Simulation summary

chalcopyrite CuGaSe2 (I-42d), (001) biaxial strain, ε = -1.5% by PET-OMat-S (machine-learned potential) => strain energy 2.419 meV/atom, mean in-plane normal stress in the tension-positive convention -1.148 GPa
monoclinic As1 Ga6 P2 Sb3 (Pm), (001) biaxial strain, ε = -2.4% by DFT-PBEsol => atomic volume 23.7 A^3/atom
trigonal As1 Ga2 P1 (P3m1) by DFT (r2SCAN) => c33 168.9 GPa, c44 46.58 GPa, Poisson's ratio (Hill) 0.230, empirically predicted hardness HV 7.923 GPa, polycrystalline longitudinal elastic wave velocity vl 5.616 km s⁻¹, isotropic aggregate VS 3.326 km s⁻¹
cubic Ba1 Ca3 (Fm-3m) by DFT-PBE => computed electronic band gap 0.00 eV
monoclinic Mn3 O8 Ru1 (Pm), -0.8% strain applied along the [100] axis by MS2 (remark: not the ground state) => near-Fermi-level density of states (DOS, window half-width ≈ 0.4 eV) 0.173 states/eV per atom, spin polarization ratio near the Fermi energy -1.14 %, largest local magnetic moment (spin contribution) 2.708 μB
CdI2-type MgBr2 (P-3m1) by PBE+D3(BJ) => K0 20 GPa
rhombohedral Au1 Ni1 (R-3m), (0001) biaxial strain, ε = -2% by DFT-PBE => lattice parameter a 2.753 Å, length of lattice vector c 13.11 Å, mass density 14.80 g/cm3, average nearest-neighbor distance ⟨dNN⟩ 2.702 Å, shortest bond length from Ni to its first coordination sphere 2.702 Å, maximum first-shell Ni–neighbour separation r_max 2.753 Å
orthorhombic Al4 As3 P1 (Pmm2), (001) biaxial strain, ε = +1.5% by DFT-PBEsol => computed minimum direct energy gap 1.182 eV
MgZn4O5 (I-4m2), -1.5% biaxial strain in the (100) plane by DFT (LDA) => direction-averaged hole mass mh (harmonic mean) 0.550 mₑ
monoclinic Bi1 Cr1 F2 O2 (C2/c) by PBE+U => total magnetic moment per atom 0.00 μ_B/atom
rhombohedral C4 W3 Zr1 (R-3m) by DFT-PBEsol => lowest ω_opt(Γ) (< 0 if imaginary) -46.11 cm-1
orthorhombic C2 Ge1 Si3 (Imm2), -0.8% strain applied along the [100] axis by DFT-PBEsol => lattice parameter a 3.179 Å, lattice parameter b 10.16 Å, length of lattice vector c 4.828 Å, mass density 3.854 g/cm3, average nearest-neighbor distance ⟨dNN⟩ 1.985 Å, shortest bond length from C to its first coordination sphere 1.910 Å
cubic Mo1 Ni1 Se6 Sr2 (Fm-3m) by DFT-PBEsol => total magnetic moment per atom 0.11 μ_B/atom
tetragonal Cd2 Se1 Te1 (P-4m2), (110) biaxial strain, ε = -3.6% by DFT-PBEsol => direction-averaged hole mass mh (harmonic mean) 0.108 mₑ, strain energy 11.87 meV/atom, mean in-plane normal stress in the tension-positive convention -1.654 GPa
Si2N2O (Cmc21), +1.2% uniaxial strain along [010] by DFT-PBE => low-frequency dielectric constant 6.3 [expt.: unstrained Si2N2O (Cmc21): static permittivity = 6.17 (dielectric measurement at 1 MHz)]
ScInN2 (P-6m2), +2.4% uniaxial strain along [0001] by PET-OMat-S (machine-learned potential) => lowest ω_opt(Γ) (< 0 if imaginary) -94.55 cm-1